Calculations on monoclinic Na3LiGe2O6 (No. 4) with HSE06 hybrid DFT yield a calculated band gap of 5.05 eV.
With r2SCAN meta-GGA, we obtain for HfVAs (P4/nmm) a calculated band gap of 0.00 eV.
With r2SCAN meta-GGA, we obtain for trigonal CuSi2P3 (No. 144) a calculated band gap of 0.36 eV.
With HSE06 hybrid DFT, we obtain for r-boron monosulfide (No. 166) a calculated band gap of 3.26 eV. Experiment gives BS (R-3m) an optical gap of 3.1 eV (rhombohedral (r-BS), powder, absorption onset at 400 nm, p-type, UV-vis absorption).
Calculations on hexagonal LiYGe (lithium yttrium germanide) (No. 189) (non-spin-polarized) with r2SCAN meta-GGA yield a calculated band gap of 0.00 eV.
Calculations on KSb (P21/c) with GGA-PBE yield a calculated band gap of 0.66 eV. Experiment gives it a band gap of 0.9 eV.
With r2SCAN+rVV10, we obtain for t-zirconium(IV) oxide a calculated band gap of 4.59 eV. As measured, it has a band gap of 5.8 eV (tetragonal).
With DD-r2SCANH, we obtain for cubic Na2Be2O3 (sodium beryllium oxide) (No. 199) a calculated band gap of 7.18 eV.
Calculations on CsPO2F2 (Pnma) with PBE0 yield a calculated band gap of 7.82 eV.
Calculations on trigonal RbLa2TaO6 (rubidium lanthanum tantalum oxide) (No. 162) with HSE06 hybrid DFT yield a calculated band gap of 4.88 eV.
With GGA-PBE, we obtain for cubic sodium tetrahydridoborate (NaBH4) (No. 215) a calculated band gap of 5.50 eV.
Calculations on monoclinic indium orthoniobate (InNbO4) (No. 13) with r2SCAN+rVV10 yield a calculated band gap of 3.79 eV.
With HSE06 hybrid DFT, we obtain for CaCuSF (P4/nmm) a calculated band gap of 2.90 eV.
Calculations on BaYCuTeSe2 (Cmcm) with HSE06 hybrid DFT yield a calculated band gap of 1.46 eV.
Calculations on rhombohedral K3O(OH) (No. 161) with HSE06 hybrid DFT yield a calculated band gap of 3.17 eV.
With r2SCANh, we obtain for triclinic FeCrO3(PO4) (No. 1) a calculated band gap of 2.85 eV.
With r2SCAN+D4, we obtain for AgCuCl4 (P2/c) a calculated band gap of 0.00 eV.
With HSE06 hybrid DFT, we obtain for tetragonal Li3NbS4 (lithium niobium sulfide) (No. 121) a calculated band gap of 3.43 eV.
With GW (G0W0@r2SCAN), we obtain for cubic perovskite barium lithium fluoride (start: r²SCAN) a calculated band gap of 10.87 eV. Measurements on it find an optical gap of 10.08 eV (single crystal, VUV absorption edge).
With GW (G0W0@r2SCAN), we obtain for larnite (calcium orthosilicate) a calculated band gap of 7.84 eV.
Calculations on orthorhombic HfSnO4 (hafnium tin oxide) (No. 18) with r2SCANh yield a calculated band gap of 4.78 eV.
With r2SCAN meta-GGA, we obtain for tetragonal intermetallic Ba3Sr4Pd (No. 87) a calculated band gap of 0.00 eV.
With HSE06 hybrid DFT, we obtain for rhombohedral AuGeP (No. 160) a calculated band gap of 1.21 eV.
With HSE06 hybrid DFT, we obtain for orthorhombic BaTa2Se4 (barium tantalum selenide) (No. 35) a calculated band gap of 0.86 eV.
Calculations on CsTlCl3 (Fm-3m) with DD-RSH-CAM with spin-orbit coupling yield a calculated band gap of 2.27 eV. In the lab, CsTlCl3 (perovskite) shows an optical gap of 2.5 eV (approximate value).
Calculations on triclinic Hf(AsO4)Cl (No. 2) with r2SCAN meta-GGA yield a calculated band gap of 4.72 eV.
With r2SCAN meta-GGA, we obtain for rhombohedral NaYTe2 (sodium yttrium telluride) (No. 160) a calculated band gap of 1.56 eV.
With HSE06 hybrid DFT, we obtain for tetragonal Na2BaGeTe4 (No. 121) a calculated band gap of 0.72 eV.
With r2SCAN meta-GGA, we obtain for monoclinic LiNiFeO4 (lithium nickel iron oxide) (No. 10) a calculated band gap of 0.43 eV.
Calculations on orthorhombic strontium magnesium tetrafluoride (SrMgF4) (No. 36) with r2SCAN0 yield a calculated band gap of 10.47 eV.
Calculations on monoclinic LaNiF7 (lanthanum nickel fluoride) (No. 4) with r2SCAN meta-GGA yield a calculated band gap of 2.20 eV.
With HSEsol, we obtain for monoclinic BaLu2Se4 (barium lutetium selenide) (No. 10) a calculated band gap of 1.77 eV.